First-principles data

PBEsol predicts that the Ta-W compound Ta₄W [I4/m] has an atomic volume of 17.2 A^3/atom.

r2SCAN gives CdIn₂SiN₄ [I4̄2m] an atomic volume of 13.6 A^3/atom.

rSCAN gives the Ta-Nb-Zn-Ni compound TaNbZnNi [P4mm] an atomic volume of 15.0 A^3/atom.

rVV10 predicts that Ga₄TeSeS₂ [R3m] has an atomic volume of 25.5 A^3/atom.

r2SCAN predicts that the Zr-In compound ZrIn₃ [I4/mmm] (biaxial ε∥ = +2.4%, (001) plane) has an atomic volume of 23.1 A^3/atom.

PBEsol+U predicts that NaCuAl₂O₄ (sodium copper aluminum oxide) [R3̄m] (SL with (m, n) = (1, 1)) has an atomic volume of 9.4 A^3/atom.

PET-OMAD-S (machine-learned potential) predicts that Cd₃Zn₃S₅Se [P3m1] has an atomic volume of 22.4 A^3/atom.

MACE-MPA-0 (machine-learned potential) gives Na₂AgAsS₄ [I4̄] an atomic volume of 23.5 A^3/atom.

optB88-vdW gives AlSBr [Pmn2₁] an atomic volume of 25.6 A^3/atom.

HSE06 gives Hf₂GaC (hafnium gallium carbide) [P6₃/mmc] an atomic volume of 16.3 A^3/atom.

HISS+SOC predicts that the Mg-Ir compound MgIr₃ [Imm2] (under 3 GPa) has an atomic volume of 13.9 A^3/atom.

r2SCAN predicts that Y₂C₃N₆ [C2/m] (biaxial ε∥ = -2.4%, (001) plane) has an atomic volume of 12.3 A^3/atom.

vdW-DF3-opt2 predicts that KAuS [Cmcm] has an atomic volume of 26.5 A^3/atom. Measurements on KAuS (Cmcm) find a volume of 26.89 Å³/atom (diffraction).

HSE06+D3 predicts that sulphur [C222₁] has an atomic volume of 28.0 A^3/atom. Measurements on S (Fddd) find a volume of 25.78 Å³/atom (diffraction).

GAM predicts that CuAgIn₂S₄ (copper silver indium sulfide) [I4̄] has an atomic volume of 24.5 A^3/atom.

BEEF-vdW predicts that the Ti-Nb compound TiNb₂ [Cmmm] has an atomic volume of 17.8 A^3/atom.

r²SCAN50 gives In₆NP₄As [P3m1] (under 2 GPa) an atomic volume of 23.0 A^3/atom.

PBEsol predicts that Ca₂HfZrAs₄ (calcium hafnium zirconium arsenide) [P2/m] has an atomic volume of 22.1 A^3/atom.

rVV10 predicts that InAlPAs [Pmm2] has an atomic volume of 25.2 A^3/atom.

r2SCAN predicts that TaRu₅Si₄ (tantalum ruthenium silicide) [P4/mmm] (under 2 GPa) has an atomic volume of 12.9 A^3/atom.

r²SCAN+D3(BJ) gives SiP [R-3m] an atomic volume of 20.2 A^3/atom. Measurements on SiP (Cmc21) find a volume of 20.64 Å³/atom (293 K, diffraction).

BEEF-vdW gives the Y-Sc-Ag compound Y₂ScAg₃ [P4/mmm] an atomic volume of 23.2 A^3/atom.

PET-OMat-S+D3(BJ) (machine-learned potential) gives AsTeS2 [P1] an atomic volume of 25.5 A^3/atom.

PBEsol predicts that Mo₆GaSb (molybdenum gallium antimonide) [Pm3̄] has an atomic volume of 15.5 A^3/atom.

r2SCAN gives AlBN₂ [P3m1] (biaxial ε∥ = -1%, (0001) plane) an atomic volume of 8.1 A^3/atom.

HSE06 gives Hf₂Au₂CuZnAl₂ [P4̄m2] an atomic volume of 16.9 A^3/atom.

HSE06 predicts that CrPdNi4 [F-43m] (remark: not the ground state) has an atomic volume of 12.6 A^3/atom.

r2SCAN gives Y₂Rh₂PbSi (yttrium rhodium lead silicide) [Imma] an atomic volume of 21.1 A^3/atom.

PET-MAD-S 1.6 (machine-learned potential) predicts that Pt₂Cu₂AsPS₄ [Cm] has an atomic volume of 17.1 A^3/atom.

PBEsol predicts that Ba₂Cd₂P₂O [I4/mmm] has an atomic volume of 23.8 A^3/atom.

r²SCAN50 predicts that In2Ga2As3Sb [P3m1] (-0.8% uniaxial strain along [1-100]) has an atomic volume of 25.9 A^3/atom.

HSE06 gives the Sr-Au-Ga compound Sr₂Au₃Ga [Pmm2] an atomic volume of 25.7 A^3/atom.